Calculated properties

AM05 predicts that MgZrIrCu [No. 216] has a calculated VBM–CBM gap of 0.0 eV.
DFT-HSE06 gives Ti2SiN [No. 160] a calculated VBM–CBM gap of 0.0 eV.
AM05 gives NbO [Pm-3m] (at 10 GPa) a calculated VBM–CBM gap of 0.0 eV. Experimentally, NbO (Pm-3m) at ambient pressure has a band gap of 0 eV (a metal, no gap).
DFT-HSE06 gives BaZnGe [No. 187] a calculated VBM–CBM gap of 0.0 eV.